Simulation summary

BLYP gives BaSrF2 (R-3m) (+3% biaxial strain in the (0001) plane, other dimensions held) a lowest optical phonon at the zone centre (negative if imaginary) of 61.54 cm⁻¹.

Stillinger-Weber (force field) predicts that Hg7Se6Te (R3m) (external pressure of 1.5 GPa) (remark: without LO-TO splitting) has a top optical phonon of 220 cm-1.

DFT-r2SCAN gives Y4HfZrN6 (C2/m) (-1.2% biaxial strain parallel to (001)) a volume of 13.3 Å³/atom.

DFT-r2SCAN predicts that MnPt4 (I4/m) (remark: not the ground state) has a lowest optical phonon at the zone centre (negative if imaginary) of 98.96 cm⁻¹.

Measurements on SrWO4 (I41/a) find a highest zone-centre phonon of 921 cm⁻¹ (room-temperature Raman scattering). N12 predicts that SrWO4 (R-3m) (remark: without LO-TO splitting) has a top optical phonon of 821 cm-1.

r2SCAN+rVV10 predicts that PbTiS2Se2 (P3m1) (remark: without LO-TO splitting) has a top optical phonon of 313 cm-1.

HSE12s predicts that Pd3Nb2O8 (P-1) has a volume of 13.6 Å³/atom.

DFT-HSE06 gives LiCdPTe4 (I-4) (-0.8% uniaxial deformation along [110]) a theoretical band gap of 1.44 eV.

r2SCAN+D3(BJ)-ATM gives YTiNO2 (I2_12_12_1) a static permittivity of 115.0.

DFT-HSE06 predicts that K4SSe (C2/m) has a theoretical smallest direct gap of 2.604 eV.

PET-MAD-S 1.6 (machine-learned potential) gives CsScGeBr3Cl3 (P1) a shear modulus (Hill average) of 4.90 GPa, a Young's modulus (Hill average) of 13.23 GPa, a Poisson's ratio (Hill average) of 0.349, a longitudinal speed of sound in a polycrystal of 2.634 km/s, a transverse speed of sound in a polycrystal of 1.268 km/s and an elastic Debye temperature of 128.4 K.

DFT-HSE06 predicts that MgBe2ZnSe4 (P-42m) has a theoretical band gap of 3.50 eV.